Calculated properties

| Crystal | Space group | Case | Method | Volume [Å³ per atom] | experimental value |
|---|---|---|---|---|---|
| SnHfMoSe6 | #156 | - | rVV10 | 24.7 | - |
| In3PAs2 | #44 | +1.6% biaxial strain in the (001) plane | DFT (PBEsol) | 27.6 | - |
| Cs2NaLi2Br5 | #1 | -3% uniaxial strain along [100] | DFT (PBEsol) | 32.2 | - |
| Li2SnGeSe4 | #121 | - | hybrid DFT (HSE06) | 23.2 | - |
| BaBiSe2F | P4/nmm | +1% uniaxial strain along [110] | DFT (PBEsol) | 26.7 | - |
| LaTiNO2 | #24 | +3% biaxial strain in the (001) plane | PET-MAD-S 1.6 (machine-learned potential) | 12.8 | - |
| AlVCl4I2 | #12 | - | rVV10 | 28.6 | - |
| thortveitite-type scandium disilicate | - | at 2.5 GPa | DFT (r2SCAN) | 11.4 | Sc2Si2O7 (C2/m) at ambient pressure: volume 11.47 Å³/atom (diffraction) |
| TiCo5Pt4 | P4/mmm | - | PET-OMat-S (machine-learned potential) | 13.4 | - |
| MnAl12 | #204 | +0.75% biaxial strain in the (001) plane | DFT (PBEsol) | 15.9 | - |
| La2SnO2 | #139 | - | r2SCAN+SOC | 23.9 | - |
| Be2Si2P3As | Pm | P1 order with 50% unlike pairs | PET-OMat-S+D3(BJ) (machine-learned potential) | 16.8 | - |
| Ti2MoN3 | #71 | at 12 GPa | DFT (PBEsol) | 9.1 | - |
| Ca2PtCuAl4 | Amm2 | - | DFT (r2SCAN) | 19.5 | - |
| NbAu3Zn2 | #123 | - | BEEF-vdW | 17.2 | - |
| SrAuAs | #187 | -1.2% biaxial strain in the (0001) plane | hybrid DFT (HSE06) | 24.6 | - |
| SnSiO4 | Cc | - | PET-OMAD-S (machine-learned potential) | 17.2 | - |
| PdNi5Te6Se2 | R3m | - | PET-OMat-S (machine-learned potential) | 21.5 | - |
| WNi3 | #123 | - | BEEF-vdW | 12.3 | - |
| SeTe | C2/m | - | optPBE-vdW | 32.0 | - |
| In4N3P | #9 | - | DFT (r2SCAN) | 17.8 | - |
| CuAgSe3 | #5 | - | MACE-MPA-0 (machine-learned potential) | 22.4 | - |
| CoPtPd2Si5 | #156 | -1.5% uniaxial strain along [0001] | HSEsol+SOC | 14.7 | - |
| Ba2MoO5 | #107 | - | DFT (r2SCAN) | 18.3 | - |